formula & symmetry & case & functional & remark & result & observed \\
\hline
RuLaBa2O6 & #2 & - & HISS & not the ground state & calculated widest gap near the Fermi level 3.192 eV; calculated gap between filled and empty levels 3.192 eV; largest spin moment on one atom 1.976 μB & ordered moment = 1.96 μB (powder, for Ru, neutron diffraction) \\
Ag2HgSnS4 & Pmn21 & In substituting for Sn, 1 in 4 & HSE & - & calculated widest gap near the Fermi level 0.992 eV; calculated gap between filled and empty levels 0.000 eV & undoped Ag2HgSnS4 (wurtzite-stannite, Pmn21): band gap = 1.32 eV \\
Cs$_3$KAg$_2$Sb$_2$ & Pm, No. 6 & neutral Sb vacancy (9-fold site), supercell of 32 atoms & DSH & - & calculated widest gap near the Fermi level 0.768 eV; net spin moment of the cell 1 μB; largest spin moment on one atom 0.044 μB & - \\
wolframite indium niobate & - & Mn at the In position, 1 in every 4 substituted & HSE & doubtful & calculated widest gap near the Fermi level 2.342 eV & - \\
Li$_2$CeN$_2$ & P$\bar{3}$m1, No. 164 & O at the N position, 1 in every 12 substituted & DD-r2SCANH & - & calculated widest gap near the Fermi level 1.607 eV; net spin moment of the cell 1 μB; largest spin moment on one atom 0.335 μB & - \\
delafossite CuAlO2 & R-3m & As substituting for Al, 1 in 7 & HSE & - & calculated widest gap near the Fermi level 3.494 eV; calculated gap between filled and empty levels 3.494 eV & - \\
wurtzite CdTe & P63mc & - & DD-r2SCANH & - & calculated widest gap near the Fermi level 1.946 eV; calculated gap between filled and empty levels 1.946 eV & CdTe (P63mc): band gap = 1.47 eV (film, UV-Vis absorption) \\
Mg2Zn5STe6 & R3m & neutral Zn-on-Mg antisite (next to 1 S and 3 Te), 42-atom cell & GGA-PBEsol & - & calculated widest gap near the Fermi level 0.527 eV; calculated gap between filled and empty levels 0.527 eV & - \\
SrBiNO$_5$ & P1, No. 1 & neutral O vacancy (site 6 of 6), supercell of 32 atoms & WC & - & calculated widest gap near the Fermi level 2.225 eV; calculated gap between filled and empty levels 2.225 eV & - \\
ordered Mg$_{0.75}$Zn$_{0.25}$O & C2/m, No. 12 & neutral antisite Zn on the Mg sublattice (site 2 of 3), supercell of 32 atoms & HISS & - & calculated widest gap near the Fermi level 4.876 eV; calculated gap between filled and empty levels 4.876 eV & - \\
Sr$_5$Cu$_2$O$_8$ & I4/mmm, No. 139 & Ca at the Sr position (site 2 of 2), 1 in every 15 substituted & r2SCAN+rVV10+SOC & - & calculated widest gap near the Fermi level 0.818 eV; calculated gap between filled and empty levels 0.818 eV & - \\
Mg$_8$B$_{31}$Ge & P1, No. 1 & - & HSE & - & calculated widest gap near the Fermi level 0.452 eV; calculated gap between filled and empty levels 0.000 eV & - \\